DFT results

Formula  Space group  System  experimental value  Method  Atomic volume [Å³ per atom]
In8GaSi  No. 1  -  -  HSE06  25.0
RbBeAs  No. 194  -  -  GGA-PBEsol  23.9
ZnAl5  Cmmm  -  -  SevenNet-0 (machine-learned potential)  16.3
CuAuInAlTe4  No. 82  +1.6% (110) biaxial strain  -  HISS  30.5
Ag3CuSe2  R32  -  -  r²SCAN  21.2
Mg4ZrTiO8  No. 2  -  -  rigid-ion Morse (force field)  12.5
BaSr2Cd3O6  C2  -  -  r²SCAN  18.2
Ba2HgS3  No. 62  -  -  r²SCAN  28.7
NaBaAgGeS4  I-4  -  -  SCAN+rVV10  23.9
C2H7N3S2  No. 2  at p = 1 GPa  -  r2SCAN+rVV10  9.2
Sr4CaZn  No. 123  -  -  r2SCAN+D3(BJ)  43.5
Hf2Co2Cu  P4/mbm  -  -  PET-OMat-S (machine-learned potential)  15.2
Ba2PdTe  No. 166  -  -  HSE06  39.5
Eu4MgIn3  No. 166  -  -  HSE06  32.7
CsTlF2  No. 38  -  -  r²SCAN  25.4
C8H12O4  No. 2  -  volume 8.54 Å³/atom (298 K, diffraction)  HSE06+D3  8.0
Zn3Sb2  C2/m  -  -  r²SCAN  25.3
Pt7Cu  No. 225  -  volume 14.77 Å³/atom (diffraction)  r²SCAN  14.9
Nb4W5  No. 139  +3.6% uniaxial deformation along [110]  -  HSE06  16.7
TaNb2Cr2N5  No. 44  at p = 15 GPa  -  PET-OMat-S (machine-learned potential)  9.6
C4H3RuO4P  No. 9  -  -  rVV10  14.4
L11 PtCu  -  -0.8% (10-10) biaxial strain  -  PET-OMAD-S (machine-learned potential)  13.3
MgTi3Ir2NiIn2  Amm2  -  -  GGA-PBEsol  16.0
Ru2AgCu4  R3m  -  -  GGA-PBEsol  12.8